Task: estimate the r2SCAN+rVV10 result for CoFeMoO₆ (P4₂nm, No. 102).
Answer: largest atomic moment 3.76 μB, magnetisation 0.00 T and lead of parallel spins over the best other order -8.6 meV per magnetic atom

Q: What does r²SCAN give for V₃Cr₂B₁₂ (P6/mmm, No. 191)?
A: The largest atomic moment is 0.97 μB, the magnetisation is 0.13 T, the size of the spin polarisation at Fermi level is 17 % and the lead of parallel spins over the best other order is 14 meV per magnetic atom.

Task: estimate the r²SCAN result for Ni2CoTe2 (C2).
Answer: largest atomic moment 1.54 μB, magnetisation 0.00 T, size of the spin polarisation at Fermi level 0.0 % and lead of parallel spins over the best other order -69 meV per magnetic atom

Task: estimate the GGA-PBE result for LiUN₂ (I4₁/amd, No. 141).
Answer: largest atomic moment 0.83 μB, magnetisation 0.22 T, size of the spin polarisation at Fermi level 100 % and lead of parallel spins over the best other order 44 meV per magnetic atom

Task: estimate the r2SCAN+U+rVV10 result for molybdenum trichloride (R3̄c, No. 167) (remark: the magnetic order is undecided).
Answer: largest atomic moment 2.19 μB, magnetisation 0.39 T and lead of parallel spins over the best other order 0.3 meV per magnetic atom

Q: What does r²SCAN give for ThScMn₄ (Cmc2₁, No. 36)?
A: The largest atomic moment is 3.63 μB, the magnetisation is 0.00 T, the size of the spin polarisation at Fermi level is 5 % and the lead of parallel spins over the best other order is -173 meV per magnetic atom.

Task: estimate the r2SCAN+U+rVV10 result for K2CoO3 (Cmcm).
Answer: largest atomic moment 2.84 μB, magnetisation 0.00 T and lead of parallel spins over the best other order -332 meV per magnetic atom

Q: What does r²SCAN give for MnOsN2 (Pc)?
A: The largest atomic moment is 2.94 μB, the magnetisation is 0.00 T, the size of the spin polarisation at Fermi level is 0.0 % and the lead of parallel spins over the best other order is -11 meV per magnetic atom.

Task: estimate the r2SCAN+rVV10 result for vanadium monosulfide (Cmcm, No. 63).
Answer: largest atomic moment 2.21 μB, magnetisation 0.00 T and lead of parallel spins over the best other order -353 meV per magnetic atom

Q: What does GGA-PBE give for Cu₃Sb₄O₆F₆ (I23, No. 197)?
A: The largest atomic moment is 0.69 μB, the magnetisation is 0.12 T, the size of the spin polarisation at Fermi level is 27 % and the lead of parallel spins over the best other order is 8 meV per magnetic atom.

Q: What does r²SCAN give for CoGeN₂ (Pna2₁, No. 33)?
A: The largest atomic moment is 2.26 μB, the magnetisation is 0.00 T and the lead of parallel spins over the best other order is -113 meV per magnetic atom.

Task: estimate the r2SCAN+U result for FeAl3O6 (R3).
Answer: largest atomic moment 3.94 μB, magnetisation 0.00 T and lead of parallel spins over the best other order -84.3 meV per magnetic atom

Task: estimate the GGA-PBE result for KGdRu₄Ge₄ (P4/mmm, No. 123).
Answer: largest atomic moment 6.94 μB, magnetisation 0.00 T, size of the spin polarisation at Fermi level 0.0 % and lead of parallel spins over the best other order -1 meV per magnetic atom

Q: What does r²SCAN give for YMn₂ReO₆ (P2₁, No. 4)?
A: The largest atomic moment is 4.01 μB, the magnetisation is 0.00 T and the lead of parallel spins over the best other order is -10 meV per magnetic atom.

Q: What does r²SCAN give for Mn₂Hg₁₅O₃ (P1, No. 1)?
A: The largest atomic moment is 3.48 μB, the magnetisation is 0.00 T, the size of the spin polarisation at Fermi level is 0.0 % and the lead of parallel spins over the best other order is -94.6 meV per magnetic atom.

Task: estimate the r2SCAN+U result for FeSbF₆ (R3̄, No. 148).
Answer: largest atomic moment 4.08 μB, magnetisation 0.00 T and lead of parallel spins over the best other order -15 meV per magnetic atom

Task: estimate the GGA-PBE result for inverse Heusler Mn₂CoGa.
Answer: largest atomic moment 2.74 μB, magnetisation 0.49 T and size of the spin polarisation at Fermi level 89 %
Measurements on Mn2CoGa (F-43m) find a saturation moment per atom of 0.525 μB (5 K, magnetometry).

Q: What does r²SCAN give for Ra₄Cu₃TeO₁₂ (R3̄m, No. 166) (remark: the magnetic order is undecided)?
A: The largest atomic moment is 0.74 μB, the magnetisation is 0.11 T and the size of the spin polarisation at Fermi level is 47 %.

Task: estimate the GGA-PBE result for PdSnF₆ (R3̄, No. 148).
Answer: largest atomic moment 1.38 μB, magnetisation 0.00 T and lead of parallel spins over the best other order -14 meV per magnetic atom

Task: estimate the r²SCAN result for AgCuF₅ (P1̄, No. 2).
Answer: largest atomic moment 0.35 μB, magnetisation 0.00 T and lead of parallel spins over the best other order -28 meV per magnetic atom

Task: estimate the r2SCAN+U result for Tl₂NiMnCl₆ (P4/mmm, No. 123).
Answer: largest atomic moment 4.41 μB, magnetisation 0.00 T and lead of parallel spins over the best other order -89 meV per magnetic atom

Q: What does r²SCAN give for U3AsP3 (Cc)?
A: The largest atomic moment is 1.99 μB, the magnetisation is 0.47 T, the size of the spin polarisation at Fermi level is 100 % and the lead of parallel spins over the best other order is 36 meV per magnetic atom.

Q: What does r2SCAN+U give for Na₃VCl₆ (P2₁/c, No. 14) (remark: the magnetic order is undecided)?
A: The largest atomic moment is 1.76 μB, the magnetisation is 0.10 T and the lead of parallel spins over the best other order is 0.0 meV per magnetic atom.

Q: What does r²SCAN give for rubidium sesquioxide (Fdd2, No. 43)?
A: The largest atomic moment is 0.24 μB, the magnetisation is 0.00 T, the size of the spin polarisation at Fermi level is 0.0 % and the lead of parallel spins over the best other order is -5 meV per magnetic atom.

Q: What does r2SCAN+rVV10 give for VFe₃GeTe₂ (P6₃/mmc, No. 194)?
A: The largest atomic moment is 2.80 μB, the magnetisation is 0.50 T, the size of the spin polarisation at Fermi level is 11 % and the lead of parallel spins over the best other order is -43 meV per magnetic atom.

Q: What does r2SCAN+U give for Ca3MoO5 (P1)?
A: The largest atomic moment is 1.05 μB.

Task: estimate the r²SCAN result for Mn3O4 (Pbam).
Answer: largest atomic moment 4.02 μB, magnetisation 0.00 T and lead of parallel spins over the best other order -60 meV per magnetic atom
In experiments on Mn3O4 (body-centred tetragonal, I41/amd), the saturation magnetisation is 0.274 T (0 K). In experiments on Mn3O4 (hausmannite, I41/amd), the ordered moment is 3.78 μB (for Mn, 29 K, tetrahedral A site).

Q: What does r²SCAN give for SrCrF6 (R-3)?
A: The largest atomic moment is 1.61 μB, the magnetisation is 0.24 T and the lead of parallel spins over the best other order is 1 meV per magnetic atom.

Task: estimate the r²SCAN result for Sc₅MnGe₃ (P6₃/mcm, No. 193).
Answer: largest atomic moment 4.01 μB, magnetisation 0.16 T, size of the spin polarisation at Fermi level 34 % and lead of parallel spins over the best other order 65.9 meV per magnetic atom

Q: What does r²SCAN give for Sr₂Bi₃Fe₃O₁₂ (P1, No. 1)?
A: The largest atomic moment is 3.81 μB, the magnetisation is 0.23 T and the lead of parallel spins over the best other order is -186 meV per magnetic atom.

Q: What does GGA-PBE give for Cr₃N₂ (I4/mmm, No. 139)?
A: The largest atomic moment is 1.52 μB, the magnetisation is 0.00 T and the size of the spin polarisation at Fermi level is 0.0 %.

Task: estimate the r²SCAN result for EuAuGe (Imm2, No. 44).
Answer: largest atomic moment 6.83 μB, magnetisation 1.24 T, size of the spin polarisation at Fermi level 76 % and lead of parallel spins over the best other order 16 meV per magnetic atom